Computed values

1. ScNi2 in Fd-3m, neutral nickel vacancy, 24-site supercell: PBEsol electronic density of states near the Fermi level (within about 0.4 eV) 0.808 states/eV per atom
2. BaTaO3 in Pm-3m, neutral tantalum vacancy, supercell size: 35 atoms, reference: pure elements: r²SCAN (remark: doubtful: it includes the strain energy of another functional's geometry) E_form 0.31 eV
3. In4AsSbP2 in Amm2: PBE vL (polycrystal) 4.039 km s⁻¹, isotropic aggregate VS 2.218 km s⁻¹, Debye temperature from elastic wave velocities 237.8 K
4. Mg6GaSb in Pmm2: r²SCAN electronic density of states near the Fermi level (within about 0.4 eV) 0.408 states/eV per atom
5. spinel CdGa2O4 in Fd-3m: HSE06@PBE theoretical maximum bandgap in the neighbourhood of the Fermi energy 3.256 eV, theoretical electronic gap between occupied and empty levels 3.256 eV; vs measured: band gap = 3.5 eV (powder, diffuse reflectance)
6. TaMo2(001) slab in Cmcm, 11.2 Å thick: EAM (force field) surface energy 2.18 J/m²
7. ordered Zr0.5Ti0.5O2 in Pc: PBE a-axis length 4.997 Å, cell parameter along the b axis 4.998 Å, unit-cell edge length c 5.413 Å, density ρ 5.020 g/cm^3, mean nearest-neighbour distance 1.922 Å, interaxial angle β in the conventional cell 96.33 deg; vs measured: Zr0.5Ti0.5O2 (orthorhombic, Pbcn): density = 5.15 g/cm³ (theoretical density from unit cell)
8. ordered Zr0.4Ti0.6N in R-3m: r²SCAN+rVV10 electronic density of states near the Fermi level (within about 0.4 eV) 0.377 states/eV per atom
9. ordered MoS1.5Te0.5 in P3m1, neutral molybdenum antisite on the tellurium site, 24-site supercell: HSE03 theoretical electronic gap between occupied and empty levels 0.000 eV, net spin magnetic moment per cell 2 Bohr magnetons, max. atomic spin moment ms 2.008 Bohr magnetons
10. SnSSe in P63mc, free-standing 2D crystal, number of layers: 3: PBEsol+D3(BJ) (remark: doubtful) E_vac − E_VBM 6.29 eV
11. altaite (lead(II) telluride), (110) facet, 9.1 Å thick: LDA EA 4.17 eV; vs measured: PbTe (Fm-3m): electron affinity = 4.6 eV
12. β-trisilicon tetranitride: PBE mean atomic volume 10.6 Å^3/atom; vs measured: volume = 10.40 Å³/atom (295 K, diffraction)
13. cadmium(II) sulfate (CdSO4) in Cmcm: LDA electron effective mass m* 0.42 m0
14. LiGaSe2 in P-4m2: HSE06@PBE theoretical maximum bandgap in the neighbourhood of the Fermi energy 2.200 eV, theoretical electronic gap between occupied and empty levels 2.200 eV; vs measured: LiGaSe2 (Pna21): band gap = 3.13 eV (295 K, optical transmittance)
15. In2AlAs3 in Cm, neutral indium vacancy, 30-site supercell: PBE (remark: doubtful: the moment doesn't fit the electron count, so bands are partly filled on this k-mesh) net spin magnetic moment per cell 1.173 Bohr magnetons, max. atomic spin moment ms 0.159 Bohr magnetons
16. sulvanite-type copper vanadium selenide: PBEsol E_form -0.46 eV per atom
17. YNi2Pt3 in Cmmm: vdW-DF-cx (remark: doubtful: it includes the strain energy of another functional's geometry) mixing energy relative to YNi5 and YPt5 in the P6/mmm structure -79.72 meV per atom
18. HfZr3Ni7Ge6 in R-3m: PBE E_form -0.61 eV per atom
19. RuFe2Ni(110) slab in P4/mmm, 4.2 Å thick: PBEsol work function φ 4.55 eV
20. InGaAl2N4(100) slab in I-4, 6.9 Å thick: HSE06@PBE EA 4.38 eV
21. rhombohedral Sb in R-3m: PBEsol+SOC (remark: doubtful) electronic density of states near the Fermi level (within about 0.2 eV) 0.083 states/eV per atom
22. Bi2Sb2S3Te3, Pb substituting for Sb (6-fold site) in a sheet, 1 in 4: HSE03 (remark: doubtful) work function φ 6.17 eV
23. zinc-blende Si0.5Ge0.5(110) slab, d_slab = 11.9 Å, hydrogen termination: PBE surface energy referenced to the bulk and molecular H2 0.222 J/m²
24. Mg4AsBr4Cl in P-6: PBEsol static k value 10.9